formula	symmetry	theory	result	expt.
RuIrZn2	Fm-3m	r²SCAN	maximum local magnetic moment 0.88 μB; magnetisation μ0M 0.28 T; magnitude of the spin polarisation of the Fermi-level density of states 70 %; ferromagnetic stabilization energy relative to the lowest competing magnetic order 45 meV per magnetic atom	-
Co2Ge3S8	#82	r²SCAN	maximum local magnetic moment 2.22 μB; magnetisation μ0M 0.00 T; ferromagnetic stabilization energy relative to the lowest competing magnetic order -122 meV per magnetic atom	-
NiMnO2(OH)2	#43	r²SCAN	magnetization M 0.0 μB per atom	-
BiIrSe	#164	r2SCAN+rVV10	formation energy from the elements 0.0 eV per atom	-
magnesium fluorosilicate (MgSiF6)	#87	r²SCAN	cell volume per atom 12 Å^3/atom	-
Rb2NaAgBr6	#87	r2SCAN+rVV10	theoretical E_gap 0.4 eV	-
YbHfO3	#62	r²SCAN	cell volume per atom 13 Å^3/atom	-
EuSiF6	#148	r2SCAN+rVV10	cell volume per atom 13 Å^3/atom	-
LiVN2	#92	the RPA on formation and cohesion (on PBEsol's orbitals)	cohesive energy in the random-phase approximation 4.77 eV per atom; E_f (RPA) -0.74 eV per atom	-
CsCu3O2	#164	HSE06	cell volume per atom 23 Å^3/atom	volume 21.65 Å³/atom (diffraction)
Cs3Cu3Sb2	#164	HSEsol	cell volume per atom 41 Å^3/atom	-
CuMnF5	#15	r²SCAN	theoretical E_gap 0.0 eV	-
FeCoPt2	R-3m	r2SCAN+rVV10	magnetization M 1.4 μB per atom	-
URu3C	#221	r2SCAN+rVV10	formation energy from the elements -0.2 eV per atom	-
PtTeI8	#3	optB86b-vdW	magnetization M 0.0 μB per atom	-
PbLuAgF6	#44	PBE0	theoretical min. direct gap 5.91 eV; theoretical SOC-corrected band gap 5.63 eV; calculated density 7.30 g/cc; signed distance to the hull of all other phases (positive above) 21 meV/atom	-
Cs2PtTe2	#71	optB86b-vdW	magnetization M 0.0 μB per atom	-
half-Heusler URhSb	-	r²SCAN	calculated density 10.85 g/cc; cohesive energy 5.26 eV per atom	-
KSrCrF6	P63	r2SCAN+U	theoretical E_gap 4.3 eV	-
ordered K2.5Na0.5P	#156	r2SCAN+rVV10	magnetization M 0.0 μB per atom	-
Sr5NbN5	#57	HSE06	formation energy from the elements -0.8 eV per atom	-
Cs5Fe2O6	#12	r2SCAN+rVV10	calculated density 4.72 g/cc; signed distance to the hull of all other phases (positive above) 67 meV/atom; cohesive energy 3.98 eV per atom; Fermi-level density of states 0.78 per eV per atom	-
Ba2BiIrO6	#148	r²SCAN	maximum local magnetic moment 0.85 μB; magnetisation μ0M 0.00 T; ferromagnetic stabilization energy relative to the lowest competing magnetic order -3 meV per magnetic atom	-
CaMn2N2	#139	r²SCAN	cell volume per atom 13 Å^3/atom	-